Computed values

r²SCAN gives CaTaO2N [Pmc21] an E_form of -2.67 eV per atom. RPBE predicts that double perovskite barium yttrium tantalate [Fm-3m] (remark: of the electrons alone, at long wavelengths) has a real part of the refractive index of 2.13 and an optical birefringence of 0.000. HSE gives 1T-titanium disulfide [P-3m1] a calculated Eg^dir of 1.17 eV. HSE predicts that double perovskite Ba2MgWO6 [Fm-3m] has a lattice parameter a of 8.097 Å. In the lab, Ba2MgWO6 (Fm-3m) shows a = 8.098 Å. r²SCAN predicts that K2AgVS4 [Fddd] has a lattice parameter a of 5.802 Å, a lattice parameter b of 13.041 Å and a unit-cell parameter c of 22.320 Å. In the lab, it shows a = 5.807, b = 12.939, c = 22.296 Å (diffraction, on the paper's own axes). PBE0 predicts that Eu3Sb4S9 [Pnma] has a magnetization M of 1.31 μB/atom. PBE0 predicts that Mg7Si4O14(OH)2 [C2] has a lattice parameter a of 10.205 Å, a lattice parameter b of 11.601 Å, a unit-cell parameter c of 5.667 Å and a unit-cell angle β of 126.41 deg. vdW-DF-cx gives chalcopyrite zinc germanium arsenide [I-42d] a calculated Eg^dir of 0.14 eV. In the lab, it shows a band gap of 1.15 eV (chalcopyrite, 300 K). r²SCANh predicts that sphalerite-type cadmium telluride has a static dielectric constant ε0 of 10.2. In experiments on CdTe (F-43m), the static permittivity is 10.3 (zincblende, 300 K). vdW-DF-cx predicts that Co2B [I4/mcm] has a magnetization M of 0.63 μB/atom. Experimentally, it has a saturation moment per atom of 0.507 μB (Al2Cu type, bulk magnetic measurements). r²SCANh gives α-bismuth triborate a volume of 11.3 Å^3/atom. In the lab, it shows a volume of 11.13 Å³/atom (diffraction). vdW-DF-cx gives full-Heusler Co2FeSi a volume of 10.8 Å^3/atom. BLYP gives CsCl-type CsAu [Pm-3m] a volume of 47.4 Å^3/atom. In experiments on it, the volume is 38.60 Å³/atom (293 K, diffraction). HSEsol gives LaOBr [P4/nmm] a calculated Eg^dir of 5.08 eV. Experimentally, it has a band gap of 5.35 eV (powder, diffuse reflectance). revPBE+D3 gives 2H-SnS2 [P-3m1] an incompressibility of 44 GPa. When it is measured, the bulk modulus is 29 GPa (berndtite, single crystal, isothermal, linear P-V fit to 5 GPa, static compression). HSE predicts that TlAsSe2 [P21/c] (at the r2SCAN+rVV10 geometry) has a calculated band gap Eg of 1.48 eV. r²SCAN+D4 gives rhombohedral Bi2Te3 [R-3m] a polycrystalline shear modulus G of 16.8 GPa, an isotropic modulus of elasticity E of 41.6 GPa, an isotropic transverse contraction ratio of 0.237, an elastic stiffness c11 of 67.2 GPa, an elastic stiffness c12 of 17.7 GPa and an elastic stiffness c13 of 15.6 GPa. In the lab, it shows a shear modulus of 18 GPa (polycrystal, 300 K, resonant ultrasound), a Young's modulus of 32.4 GPa (single crystal, bulk, nanoindentation), a C11 of 68.47 GPa (single crystal, 300 K, sound velocity), a C12 of 21.77 GPa (single crystal, 300 K) and a C13 of 27 GPa (280 K, ultrasound). r²SCAN0 gives Ni3Sn4 [C2/m] an incompressibility of 125 GPa. PBE0 gives Na3As-type sodium antimonide an E_form of -0.53 eV per atom. Experiment gives it a formation enthalpy of -200 kJ/mol, or -0.52 eV/atom. optB88-vdW gives demicheleite-(Cl) (BiSCl) [Pnma] a volume of 26.2 Å^3/atom. Experiment gives BiSCl (Pnma) a volume of 25.33 Å³/atom (diffraction). rev-vdW-DF2 predicts that gadolinium hexaboride [Pm-3m] has a volume of 9.9 Å^3/atom. Experiment gives it a volume of 9.93 Å³/atom (diffraction). r²SCAN+D4 gives TlAgTe2 [I-4m2] an E_form of -0.04 eV per atom. As measured, TlAgTe2 (I-4m2) has a formation enthalpy of -71.51 kJ/mol (298 K, EMF). LAK gives Tl2O [R-3m] an E_form of -0.76 eV per atom. As measured, Tl2O (R-3m) has a formation enthalpy of -178.7 kJ/mol (298 K). RPA predicts that B1 lithium hydride (single point on the r2SCAN geometry) has an E_form of -0.48 eV per atom. As measured, LiH (Fm-3m) has a formation enthalpy of -90.54 kJ/mol (powder, 298.15 K, National Bureau of Standards evaluation of thermochemical measurements). optB88-vdW gives Cr2SiO4 [Fddd] a spin magnetic moment μS on the chromium atom of 2.63 μ_B. r²SCAN+D3 gives Ca5(BO3)3F [Cm] a volume of 12.4 Å^3/atom. As measured, Ca5(BO3)3F (Cm) has a volume of 12.59 Å³/atom (diffraction). r²SCAN+D4 gives A15 Mo3Al a lattice parameter a of 4.934 Å. In the lab, it shows a = 4.95 Å (A15). HSE predicts that thenardite-type cadmium orthosilicate has a volume of 12.6 Å^3/atom. vdW-DF-cx gives xenotime yttrium phosphate (remark: without LO-TO splitting) a top zone-centre optical mode of 1028 cm-1. As measured, YPO4 (I41/amd) has a highest zone-centre phonon of 1056 cm⁻¹ (295 K, micro-Raman). GGA-PBE gives rock-salt CsF [Fm-3m] an incompressibility of 21 GPa. In experiments on CsF (Fm-3m), the bulk modulus is 23.89 GPa (NaCl structure, 298 K, from single-crystal elastic constants). vdW-DF2 predicts that Sc5Ge3 [P63/mcm] has a lattice parameter a of 8.075 Å and a unit-cell parameter c of 6.026 Å. Measurements on it find a = 7.94, c = 5.88 Å (hexagonal). BEEF-vdW gives Ba2BiInS5 [Cmc21] a lattice parameter a of 4.221 Å, a lattice parameter b of 18.732 Å and a unit-cell parameter c of 13.014 Å. When it is measured, a = 4.253, b = 18.252, c = 12.685 Å (293 K, diffraction, on the paper's own axes).